We ran MEAM (force field) on fcc palladium (biaxially strained by +0.75% in the (111) plane) and found that its V/N is 14.8 Å3/atom. When unstrained Pd (Fm-3m) is measured, the volume is 14.75 Å³/atom (diffraction).
When Ca₃MgZn₃ [No. 44] is calculated with DFT-HSE06, the V/N is 26.9 Å3/atom.
We ran HSE06+D3 on BClBrI [No. 11] (biaxially strained by +0.5% in the (010) plane) and found that its V/N is 37.0 Å3/atom.
We ran DFT-PBEsol on Cu₁₀AlPt [No. 189] and found that its V/N is 11.9 Å3/atom.
When cubic BaTiO3 [Pm-3m] (at 12 GPa) is calculated with PET-OMat-S (machine-learned potential), the V/N is 12.3 Å3/atom. In the lab, BaTiO3 (Pm-3m) at ambient pressure shows a volume of 13.61 Å³/atom (diffraction).
We ran rev-vdW-DF2 on ordered Hf₀.₇₅Ti₀.₂₅SSe [No. 164] (biaxially strained by +0.5% in the (0001) plane) and found that its V/N is 22.8 Å3/atom.
We ran DFT-PBEsol on Ni2Cu2Sn3 [Amm2] and found that its V/N is 16.5 Å3/atom.
We ran PET-OMat-S (machine-learned potential) on NaMnSb₂ [No. 129] and found that its V/N is 25.9 Å3/atom.
When Al3B5N6Sb2 [Pm] is calculated with rev-vdW-DF2, the V/N is 13.0 Å3/atom.
When CrAu₄ [No. 12] is calculated with MACE-MPA-0 (machine-learned potential), the V/N is 17.6 Å3/atom.
We ran EAM (force field) on FeNi₉Cu₂ [No. 123] and found that its V/N is 11.1 Å3/atom.
When La₂CoIn₈ [No. 123] is calculated with SevenNet-l3i5 (machine-learned potential), the V/N is 25.3 Å3/atom.
We ran PBEsol+D3 on RbCuC₂ [No. 131] and found that its V/N is 23.9 Å3/atom. When RbCuC2 (P42/mmc) is measured, the volume is 25.13 Å³/atom (diffraction).
We ran DFT-r2SCAN on SrO₂ (strontium peroxide) [No. 15] and found that its V/N is 15.1 Å3/atom. In experiments on SrO2 (I4/mmm), the volume is 13.76 Å³/atom (diffraction).
We ran r2SCAN+rVV10 on VBSe [R-3m] and found that its V/N is 13.3 Å3/atom.
We ran DFT-r2SCAN on TiNb₂WC₄ [No. 160] and found that its V/N is 10.7 Å3/atom.